In experiments on NiSO4 (Cmcm), a = 5.155, b = 7.842, c = 6.338 Å (diffraction, on the paper's own axes). With revTPSS, we obtain for NiSO4 in Cmcm a lattice parameter a of 5.175 Å, a b-axis lattice constant of 7.891 Å and a lattice constant c of 6.327 Å.
In experiments on Na6Si3OS8 (monoclinic), the band gap is 3.57 eV. Calculations on Na6Si3OS8 in P21/c, #14 (on the r2SCAN structure) with LC-ωPBE yield a theoretical electronic band gap of 9.76 eV.
Experimentally, PrNi5 (P6/mmm) has a formation enthalpy of -160.6 kJ/mol (CaCu5 type). With BLYP, we obtain for PrNi5 in P6/mmm an enthalpy of formation of -0.32 eV atom⁻¹.
With HSE06, we obtain for ferroelectric sodium nitrite (remark: the highest polar mode's) a TO phonon frequency at Γ of 1428 cm⁻¹.
Experiment gives RbF (Fm-3m) a shear modulus of 12.7 GPa, a Young's modulus of 33.35 GPa (NaCl structure, polycrystal, 298 K, Voigt-Reuss-Hill average of single-crystal constants, from single-crystal elastic constants), a Poisson's ratio of 0.299 (NaCl structure, polycrystal, 298 K, Voigt-Reuss-Hill average of single-crystal constants, from single-crystal elastic constants), a C11 of 57 GPa (rock salt, single crystal) and a C12 of 13.95 GPa (300 K). With B3LYP, we obtain for rock-salt rubidium fluoride in Fm-3m, #225 a shear modulus of a randomly oriented polycrystal of 13.9 GPa, a Young's modulus (isotropic average) of 35.4 GPa, a ν_iso of 0.272, a c11 of 51.4 GPa, a c12 of 13.1 GPa and a c13 of 13.1 GPa.
Experimentally, GaAs (F-43m) has an electronic permittivity of 11.1 (zincblende, 298 K, semi-insulating, IR reflectance). With r²SCANh, we obtain for gallium monoarsenide an ε_inf of 10.8.
Calculations on buetschliite (K2Ca(CO3)2) with r2SCAN yield a c44 of 14.0 GPa and a c66 of 44.4 GPa.
Calculations on europium manganite in Pnma, #62 with rev-vdW-DF2 yield a site-resolved spin magnetic moment of Eu of 6.27 μ_B and a site-resolved spin magnetic moment of Mn of 2.67 μ_B.
In experiments on Bi12GeO20 (I23), the shear modulus is 34.95 GPa (cubic, single crystal, 295 K, Hill average of single-crystal constants, adiabatic, resonance), the Young's modulus is 82 GPa, the Poisson's ratio is 0.28, the C11 is 128 GPa (single crystal, constant electric field) and the C12 is 30.5 GPa (single crystal, 300 K). With r2SCAN, we obtain for Bi12GeO20 in I23, #197 a shear modulus of a randomly oriented polycrystal of 33.1 GPa, a Young's modulus (isotropic average) of 84.3 GPa, a ν_iso of 0.274, a c11 of 128 GPa, a c12 of 29.4 GPa and a c13 of 29.4 GPa.
When MnF2 (P42/mnm) is measured, a = 4.873, c = 3.31 Å (tetragonal, distorted rutile). Calculations on rutile manganous fluoride with PBE+U yield a lattice parameter a of 4.986 Å and a lattice constant c of 3.364 Å.
In the lab, ZnO (P63mc) shows a zone-centre LO phonon of 574 cm⁻¹ (wurtzite, A1, bulk, Raman). Calculations on zinc monoxide with revPBE+D3 yield a highest Γ phonon frequency (with NAC) of 538 cm⁻¹.
When WC (P-6m2) is measured, the formation enthalpy is -38.1 kJ/mol (hexagonal, 298 K, error above 10%). With PBE+D3, we obtain for hexagonal WC in P-6m2 an enthalpy of formation of -0.19 eV atom⁻¹.
As measured, Sn2P2Se6 (P21/c) has a band gap of 1.73 eV (single crystal). Calculations on tin hexaselenohypodiphosphate in P21/c, #14 (on the r2SCAN+rVV10 structure) with HSE06 with spin-orbit coupling yield a theoretical electronic band gap of 1.68 eV.
Calculations on ZrTe3O8 in Ia-3, #206 with r²SCAN, corrected for spin-orbit coupling yield an enthalpy of formation of -1.74 eV atom⁻¹.
Measurements on RhGa (Pm-3m) find a = 3.006 Å (B2). Calculations on B2 RhGa in Pm-3m, #221 with rVV10 yield a lattice parameter a of 3.062 Å.
In the lab, Na2Ta4O11 (R-3c) shows a smallest direct gap of 4.5 eV (powder, UV-vis diffuse reflectance). With r²SCAN0, we obtain for natrotantite (Na2Ta4O11) (on the r2SCAN structure) a theoretical smallest direct band-gap energy E_g,dir of 6.25 eV.